Simulation summary

skutterudite Sn3Ir2Te3 (R-3) | r2SCAN meta-GGA | calculated band gap: 0.75 eV
B2O3 (P3121) | HSE06 hybrid DFT | calculated band gap: 8.20 eV [measured: B2O3 (α, hexagonal, P3121): band gap 9.0 eV]
LuTiTaO6 (P21/c), (101) surface | r2SCAN meta-GGA | ionization potential: 7.57 eV
Zr2CoGa8 (P4/mmm) | r2SCAN meta-GGA | spin polarisation of the current, negative for the minority spin: 0.00 % | lowest plasma frequency of any direction: 3.31 eV | highest plasma frequency of any direction: 5.61 eV | resistivity times mean free path: 14.0 10⁻¹⁶ Ω m² | resistivity times mean free path, along the best axis: 11.3 10⁻¹⁶ Ω m² | resistivity times mean free path, along the worst axis: 26.5 10⁻¹⁶ Ω m²
Cd4Nb (I4/mmm) | r2SCAN meta-GGA | volume: 20.0 Å³ per atom
In3S4 (C2/m), spin-orbit: if heavy | linear response in r2SCAN | electron-phonon coupling λ: 0.64
diaspore (AlHO2) | r2SCAN meta-GGA (remark: without LO-TO splitting) | highest zone-center phonon frequency: 3131 cm⁻¹ [measured: AlHO2 (boehmite, orthorhombic, Cmc21): highest zone-centre phonon 3290 cm⁻¹ (powder, 300 K, FTIR)]
MgTe9 (C2), temperature: 600, bands: hse06, carriers: holes, doping: 19 | perturbation theory (r2SCAN) | electronic permittivity, as AMSET was given it: 23.3
GaGeInLiSb (R3m) | r2SCAN+rVV10 | volume: 24.1 Å³ per atom
GeNi3 (P63/mmc), (10-11) surface plane, no spin | r2SCAN meta-GGA | surface energy: 1.89 J/m²
K2Cu3S2Br (R-3m) | an optimally tuned hybrid (PBE-based) | tuned share of exact exchange at short range: 26.2 % | spread of the Wannier function that it's tuned on: 1.77 Å²
BiCuVO5 (P212121) | HSE06 hybrid DFT | calculated least direct gap: 3.41 eV
O6ReTa (P1) | r2SCAN+rVV10 | shear modulus: 29 GPa | Young's modulus: 63 GPa
Al2As3Tl (Cmc21) | HSE06 hybrid DFT | calculated band gap: 1.46 eV
Ac2BiLaO4TeTh (P4/nmm), temperature: 300 | r2SCAN meta-GGA | lattice thermal conductivity along c at 300 K by the Boltzmann equation in r2SCAN: 1.60 W/(m K)
OPbRa3 (P63/mmc), temperature: 300, bands: hse06, doping: 20 | Boltzmann transport at a constant relaxation time (r2SCAN's bands fitted to HSE06's, with spin-orbit coupling) | Seebeck coefficient with 10²⁰ holes per cm³ at 300 K from the bands alone: 62 μV/K | conductivity mass with 10²⁰ holes per cm³ at 300 K: 0.38 mₑ | complexity factor with 10²⁰ holes per cm³ at 300 K: 1.3 | peak power factor with holes at 300 K for 10 fs: 3.4 μW/(cm K²) | peak power factor with holes at 300 K for 10 fs along the best axis: 4.5 μW/(cm K²) | ratio of the best axis's peak power factor with holes at 300 K to the worst axis's at that doping: 3.5
Cu2HgS2SiTe2 (C2) | r2SCAN meta-GGA | density: 6.02 g/cm³ | energy above competing phases: 77 meV/atom | cohesive energy: 3.20 eV/atom
Na5Mn2AlF12 (P21/c) | r2SCAN+U | net magnetic moment: 0.00 μB per atom
GaLi5Ni4O12Ti2 (C2), (001) surface plane | r2SCAN meta-GGA | surface energy: 2.48 J/m²
BiNb2Ta (P42/mmc) | r2SCAN+rVV10 | volume: 19.0 Å³ per atom
O4Tl3V (Imm2) | r2SCAN meta-GGA | bulk modulus: 27 GPa
AlSiTa (Fdd2), spin-orbit: if heavy | Ziman's formula (on r2SCAN's electron-phonon coupling, with PBEsol's spin-orbit correction) | rise of the phonon-limited resistivity with temperature at 300 K in r2SCAN, with any correction for spin-orbit coupling: 0.381 % per K
Cu7Ge2 (P-62m) | DFT (PBEsol) | shear modulus: 42 GPa | Young's modulus: 116 GPa
KMo2Se6V (P-62m), temperature: 300 | r2SCAN meta-GGA | lattice thermal conductivity in its best direction at 300 K by the Boltzmann equation in r2SCAN: 8.96 W/(m K) | mean lattice thermal conductivity with one isotope of each element at 300 K by the Boltzmann equation in r2SCAN: 6.33 W/(m K) | share of the heat-carrying phonons' scattering that is by four-phonon collisions at 300 K by the Boltzmann equation in r2SCAN: 11.9 % | free path beyond which half of the heat is carried at 300 K by the Boltzmann equation in r2SCAN: 40.4 nm | lattice thermal conductivity along a at 300 K by the Boltzmann equation in r2SCAN: 8.96 W/(m K) | lattice thermal conductivity along b at 300 K by the Boltzmann equation in r2SCAN: 8.96 W/(m K)